At the r2SCAN level, the Cd3Se2Te(10-10) surface in P63mc (3.8 Å film) shows a calculated smallest direct gap of 1.896 eV.

According to revPBE, a film with its surfaces parallel to the (001) planes of aluminum nitride (about 10 Å thick, with In for the outermost Al) has a calculated smallest direct gap of 1.434 eV.

According to HSE03, In3P2As in I-4m2 has a calculated smallest direct gap of 0.713 eV.

At the HSE06 level, the chalcopyrite copper gallium telluride(110) surface (8.6 Å film) shows a calculated smallest direct gap of 1.768 eV. Measurements on bulk CuGaTe2 (I-42d) find a band gap of 1.24 eV (at about 300 K).

According to HSE06@PBE, the silica(010) surface in Pna21 (14.1 Å film) has a calculated smallest direct gap of 5.710 eV. As measured, bulk SiO2 (P42/mnm) has an optical gap of 8.75 eV (single crystal, 290 K, optical absorption threshold).

At the PBE+D3 level, the Si2CGe(110) surface in Pmc21 (6.0 Å film) shows a calculated smallest direct gap of 0.428 eV.

According to HSE06@PBE, the (001) surface of rock-salt NaBr in Fm-3m (8.9 Å film) has a calculated smallest direct gap of 5.404 eV. In experiments on bulk NaBr (NaCl structure, Fm-3m), the band gap is 7.5 eV.

At the HSE06 level, a sheet of rhombohedral GeSe in R3m (2 layers) shows a calculated smallest direct gap of 2.017 eV. Measurements on GeSe (Pnma) find a smallest direct gap of 1.52 eV (nanostructure, 4 layers, diffuse reflectance).